Computed values

## FeB-type LaSi (Pnma), (010) surface, 4.0 Å film
GGA-PBEsol results
calculated band gap: 0.24 eV
measured: bulk LaSi (Pnma): band gap 0 eV (a metal, no gap)

## rhombohedral molybdenum disulphide
r2SCAN meta-GGA results
calculated band gap: 0.87 eV

## CdV2O6 (C2/m), (010) surface, 7.2 Å film
r2SCAN meta-GGA results
calculated band gap: 3.11 eV

## ordered PbS0.75Se0.25 (No. 166), (10-10) slab, 6.2-Å-thick slab
DFT-LDA results
calculated band gap: 0.38 eV

## ordered Mg0.25Cd0.75S0.5Se0.5 (No. 8), (010) slab, 8.4-Å-thick slab
HSE06@PBE results
calculated band gap: 2.72 eV

## Pd2 Pt1 (No. 139), (001) slab, 11.9-Å-thick slab
r2SCAN meta-GGA results
calculated band gap: 0.00 eV

## Cs2MnH6 (Fm-3m)
HSE06 hybrid DFT results
calculated band gap: 4.30 eV

## ordered Ga0.8Al0.2P (No. 44), (100) slab, 7.8-Å-thick slab
r2SCAN+D3(BJ) results
calculated band gap: 1.55 eV

## NiPt3GeSi3 (Pm)
GGA-PBE results
calculated band gap: 0.00 eV

## δ-GaSe (P63mc), sheet, 3 layers
PBE0@PBE results
calculated band gap: 2.58 eV
measured: GaSe (P63mc): band gap 3.5 eV (film, 1 layer, 77 K, scanning tunnelling spectroscopy)

## Au5Ag (C2/m), (110) surface, 8.2 Å film
r2SCAN meta-GGA results
calculated band gap: 0.00 eV

## InCl (indium(I) chloride) (No. 63)
DFT-LDA results
calculated band gap: 1.12 eV

## Cd2 Mg1 O3 (No. 8)
r2SCAN meta-GGA results
calculated band gap: 0.87 eV

## ordered Hg0.4Zn0.6S, (11-20) slab, thickness ≈ 8 Å, indices referred to the ordered cell
GGA-PBEsol results
calculated band gap: 1.50 eV

## Ga1 Rb1 S2 (No. 15)
r2SCAN meta-GGA results
calculated band gap: 3.61 eV

## ordered BiSbSe1.5Te1.5 (No. 6)
PBEsol+D3(BJ) results
calculated band gap: 0.22 eV

## AlAs (aluminum arsenide), (110) slab, 6.0-Å-thick slab
HSEsol results
calculated band gap: 0.96 eV
measured: bulk AlAs (F-43m): band gap 2.16 eV (approximate)

## In2AlAs3 (Imm2)
HSE06 hybrid DFT results
calculated band gap: 1.21 eV

## ordered Ge0.5Si0.5O2 (No. 109)
PBE+D3 results
calculated band gap: 2.92 eV

## Bi1 Li1 S2 (No. 166)
HSE06@PBE results
calculated band gap: 1.99 eV

## ordered Bi2S0.5Se1.5Te (No. 12), two-dimensional crystal, N = 2 layers
PBE0@PBE results
calculated band gap: 1.20 eV

## C4 Nb1 W1 Zr2 (No. 2)
rSCAN results
calculated band gap: 0.00 eV

## Ge2SSe (P21/m), sheet, 1 layer
GLLB-SC results
calculated band gap: 2.13 eV
measured: bulk Ge2SSe (alloy, Pnma): band gap 1.28 eV (optical absorption)

## ZnSe (zinc(II) selenide)
DFT-LDA results
calculated band gap: 1.10 eV
measured: band gap 2.7 eV (p-type)

## ordered Sn0.5Ge0.5Bi2Te4 (No. 8)
HSE06@PBE results
remark: doubtful: the step to a band edge, which was taken from another method's bands, may not hold here
calculated band gap: 0.20 eV

## ordered SnSe0.25S0.75 (No. 6), two-dimensional crystal, N = 2 layers
HSE06@PBE results
calculated band gap: 1.08 eV
measured: SnSe0.25S0.75 (alloy, orthorhombic, Pnma): smallest direct gap 1.2 eV (film, UV-Vis transmission)

## Al5 N2 P3 (No. 160), (11-20) slab, 5.4-Å-thick slab
HSE06 hybrid DFT results
calculated band gap: 1.41 eV

## ordered AlSb0.75As0.25 (No. 215)
GW (G₀W₀@PBE) results
calculated band gap: 1.30 eV

## HfTaN2 (P-6m2), (11-20) surface, 4.5 Å film
DFT-LDA results
calculated band gap: 0.00 eV

## ordered Cd0.5Hg0.5S0.5Se0.5 (No. 156)
HSE06 hybrid DFT results
calculated band gap: 0.90 eV

## ordered Ge1.5Sn1.5N4 (No. 174)
optB86b-vdW results
calculated band gap: 0.76 eV

## LiFeO2 (lithium iron(III) oxide) (No. 166), (11-20) slab, 5.6-Å-thick slab
r2SCAN meta-GGA results
calculated band gap: 0.00 eV